Within AM05, In<sub>5</sub>PAs<sub>4</sub> [I-4m2] (remark: doubtful: it includes the strain energy of another functional's geometry) is found to have a formation energy of -0.22 eV per atom.
zincblende GaSb was studied in PET-MAD-S 1.6+D3(BJ) (machine-learned potential) (remark: without LO-TO splitting), where its highest zone-center phonon equals 227 cm⁻¹. Experimentally, GaSb (F-43m) has a highest zone-centre phonon of 226 cm⁻¹ (by Raman scattering, on a bulk sample).